Computed values

Formula  Symmetry  Case  Method  Remark  Result  experimental value
rock-salt strontium telluride  -  -2.4% axial strain in the [001] direction  GW (G0W0@PBE)  -  calculated band gap 2.86 eV  unstrained SrTe (Fm-3m): smallest direct gap 3.6 eV (optical spectroscopy)
SbTe4  P4/mcc  +2.4% biaxial strain in the (001) plane  rev-vdW-DF2  doubtful  density of states within about 0.2 eV of the Fermi level 0.558 states/eV per atom; energy relative to the unstrained cell 9.882 meV/atom  -
Sr2RuSnO6 (strontium ruthenium tin oxide)  I4/m  -  GGA-PBE  not the ground state; doubtful  largest spin moment on one atom 1.412 μB  -
AsI3  R-3  at 2 GPa  r2SCAN+D3(BJ)  doubtful  mean electron effective mass 0.44 m_e  -
Ga4Al3As7 (gallium aluminum arsenide)  R3m  ordered, space group R3m, 43% unlike pairs  GFN1-xTB (tight binding)  -  volume 23.0 Å³/atom  -
ordered LuTa0.5Nb0.5O4  P2  +2.4% biaxial strain parallel to (010), zero out-of-plane strain  GGA-PBE  doubtful  mean electron effective mass 2.62 m_e  -
ZnGeO2  P4mm  keeping the SnGeO2 lattice  rev-vdW-DF2  -  mean electron effective mass 0.63 m_e  -
hexagonal tungsten(VI) oxide  P6/mmm  -  PET-OMAD-S (machine-learned potential)  -  elastic constant C44 56.89 GPa  -
Ag3Cu3N2 (silver copper nitride)  P-4m2  -  PET-OMat-S (machine-learned potential)  -  shear modulus (Hill average) 23.30 GPa; Young's modulus (Hill average) 64.25 GPa; elastic constant C11 185.6 GPa; elastic constant C12 43.08 GPa; elastic constant C13 43.32 GPa; elastic constant C33 164.7 GPa  -
Zn3Al2Ge3N8  Cmm2  under biaxial strain of +2.25% in the (001) plane  GGA-PBEsol  -  density of states within about 0.4 eV of the Fermi level 0.020 states/eV per atom; energy relative to the unstrained cell 7.519 meV/atom; mean in-plane stress, positive in tension 4.827 GPa  -
CrSi  P213  +3% biaxial strain in the (001) plane  GGA-PBEsol  -  volume 12.3 Å³/atom  unstrained CrSi (P213): volume 12.33 Å³/atom (diffraction)
NaSbSTe  Pmm2  -  RPBE  -  density of states within about 0.4 eV of the Fermi level 0.214 states/eV per atom  -
stannite Cu2CdSnTe4  -  +2.4% biaxial strain parallel to (001), zero out-of-plane strain  optB88-vdW  -  calculated band gap 0.00 eV  -
bcc copper  -  -  PET-OMat-S (machine-learned potential)  -  volume 11.8 Å³/atom  Cu (Fm-3m): volume 11.81 Å³/atom (diffraction)
MnPbO4 (manganese lead oxide)  Cmmm  -  LDA+U  -  lowest optical phonon at the zone centre (negative if imaginary) -106.2 cm⁻¹  -
BiSbSeTe2  R3m  +1.5% biaxial strain parallel to (0001), zero out-of-plane strain  PBE+D3(BJ)  -  mean distance to the nearest neighbour 3.036 Å; shortest distance from Bi to its first shell of neighbours 3.061 Å; longest distance from Bi to its first shell of neighbours 3.091 Å  -
VSe (vanadium monoselenide)  Cmcm  -  DFT-LDA  -  largest spin moment on one atom 1.746 μB  -
Mg2SnGeO6  R3  -  rigid-ion Morse (force field)  -  volume 10.4 Å³/atom  -
NbMoN2I2  P-6m2  -  LDA (VWN)  -  density of states within about 0.2 eV of the Fermi level 0.703 states/eV per atom  -
GaP (gallium phosphide)  -  -  r2SCAN+D3(BJ)-ATM  -  mean electronic relative permittivity 9.309; long-wavelength refractive index (mean over directions) 3.051; birefringence (extraordinary less ordinary index) 0.000  electronic permittivity 9.11 (cubic), refractive index 3.37 (sphalerite)
SrLaCuO4  Cmmm  -  GGA-PBEsol  doubtful: the average over energy may be far from the value at the Fermi level itself, and can even change the other way  density of states within about 0.4 eV of the Fermi level 0.259 states/eV per atom  -
Sr2MgTeO6  C2/m  -  GGA-PBEsol  doubtful  hole mass (harmonic mean over directions) 1.557 m_e  -
ferroelectric LiNbO3  R3c  at 1.5 GPa  GGA-PBEsol  -  calculated band gap 3.51 eV  LiNbO3 (R3c) at ambient pressure: optical gap 3.91 eV (UV absorption edge at an absorption coefficient of 20 cm-1)
Mo3S4Se2  P-3m1  -  GGA-PBEsol  -  density of states at the Fermi level 0.444 states/eV per atom  -